PET-OMat-S (machine-learned potential) gives orthorhombic ordered Mg0.375Cd0.25Zn0.375S (Cmm2, #35) an average volume per atom of 22.7 A^3/atom. PET-OMat-S (machine-learned potential) gives tetragonal FeB (I4_1/amd, #141) an average volume per atom of 8.0 A^3/atom. Experiment gives FeB (Pnma) a volume of 8.23 Å³/atom (300 K, diffraction). DFT-PBE gives hexagonal PdS (P6_3mc, #186) an average volume per atom of 19.5 A^3/atom. In experiments on PdS (P42/m), the volume is 17.08 Å³/atom (diffraction). DFT-PBE gives monoclinic Tm3FeP3 (C2/m, #12) an average volume per atom of 18.3 A^3/atom. DFT-PBE predicts that tetragonal Zn4CBr4 (I4/mmm, #139) has an average volume per atom of 18.8 A^3/atom. DFT-PBEsol predicts that orthorhombic ZrNbP (Pnma, #62) ((001) in-plane biaxial strain of -2.4%) has an average volume per atom of 16.1 A^3/atom. As measured, unstrained ZrNbP (Pnma) has a volume of 17.08 Å³/atom (diffraction). MACE-MPA-0 (machine-learned potential) predicts that orthorhombic LiZr2NiIn (Cmmm, #65) ((001) in-plane biaxial strain of -1%) has an average volume per atom of 18.6 A^3/atom. revPBE gives SnGe4C (C2) an average volume per atom of 21.9 A^3/atom. PET-MAD-S 1.6 (machine-learned potential) gives CoNiGeSi (Pmc21) an average volume per atom of 12.4 A^3/atom. SevenNet-l3i5 (machine-learned potential) gives C15 LaIr2 (uniaxial strain ∥ [110]: +2.4%) an average volume per atom of 19.5 A^3/atom. Measurements on unstrained LaIr2 (Fd-3m) find a volume of 18.92 Å³/atom (diffraction). rVV10 predicts that ZrPdS4 (P2/m) (+1.2% biaxial strain in the (100) plane) has an average volume per atom of 21.2 A^3/atom. SevenNet-l3i5 (machine-learned potential) gives orthorhombic ordered Ge0.5Si0.5O2 (C222_1, #20) an average volume per atom of 15.4 A^3/atom. MACE-MPA-0 (machine-learned potential) predicts that D022 TaPd3 (I4/mmm) has an average volume per atom of 15.5 A^3/atom. Experimentally, it has a volume of 15.01 Å³/atom (diffraction). PET-OMat-S (machine-learned potential) predicts that cubic RbBiO3 (Pm-3m, #221) has an average volume per atom of 16.3 A^3/atom. DFT (r2SCAN) predicts that LaHfNO2 (Pmma) has an average volume per atom of 14.1 A^3/atom. DFT (r2SCAN) gives trigonal ordered Mg2Ge0.5Si0.5O4 (P3m1, #156) an average volume per atom of 10.7 A^3/atom. DFT-PBE predicts that monoclinic KHAs2O6 (P2_1/c, #14) has an average volume per atom of 14.2 A^3/atom. Measurements on it find a volume of 13.29 Å³/atom (293 K, diffraction). GFN1-xTB (tight binding) predicts that 21R-SiC (R3m) (+1% biaxial strain in the (11-20) plane) has an average volume per atom of 11.5 A^3/atom. Experimentally, unstrained SiC (P3m1) has a volume of 10.34 Å³/atom (diffraction). DFT-PBEsol gives tetragonal ScGaAs2O8 (P-4, #81) an average volume per atom of 18.3 A^3/atom. WC gives zinc-blende GaAs (F-43m) an average volume per atom of 23.1 A^3/atom. In experiments on it, the volume is 22.59 Å³/atom (diffraction). DFT (r2SCAN) predicts that ZrP2S6 (Fdd2) has an average volume per atom of 27.9 A^3/atom. DFT (r2SCAN) gives Ti2CGe MAX phase (uniaxial strain ∥ [0001]: +2%) an average volume per atom of 13.5 A^3/atom. GFN1-xTB (tight binding) predicts that monoclinic ordered Sn0.5Si2.5C (Cm, #8) ((001) in-plane biaxial strain of -3%) has an average volume per atom of 16.9 A^3/atom. SevenNet-0 (machine-learned potential) predicts that trigonal Ta2NbCo9 (P-3m1, #164) (under an applied pressure of 2.5 GPa) has an average volume per atom of 12.0 A^3/atom. PET-OMAD-S (machine-learned potential) gives rhombohedral TaCu (R-3m, #166) an average volume per atom of 15.0 A^3/atom. DFT-PBE gives rhombohedral Ca2F3Cl (R3m, #160) (under an applied pressure of 4 GPa) an average volume per atom of 16.2 A^3/atom. DFT-PBE predicts that Mg3P2 (P-3m1) has an average volume per atom of 19.6 A^3/atom. As measured, Mg3P2 (Pn-3m) has a volume of 20.75 Å³/atom (diffraction). DFT-PBEsol gives monoclinic Ba3HfTi2O9 (Cm, #8) an average volume per atom of 13.2 A^3/atom. DFT (LDA) gives hexagonal ordered W0.5Mo0.5S2 (P-6m2, #187) an average volume per atom of 17.0 A^3/atom. DFT-PBE gives NbW (Cmmm) an average volume per atom of 16.9 A^3/atom. MACE-MPA-0 (machine-learned potential) predicts that trigonal ordered Cd0.5Hg0.5S0.5Te0.5 (P3m1, #156) has an average volume per atom of 31.7 A^3/atom. MACE-MPA-0 (machine-learned potential) predicts that rutile TiO2 (P4_2/mnm, #136) has an average volume per atom of 10.7 A^3/atom. As measured, it has a volume of 10.38 Å³/atom (diffraction).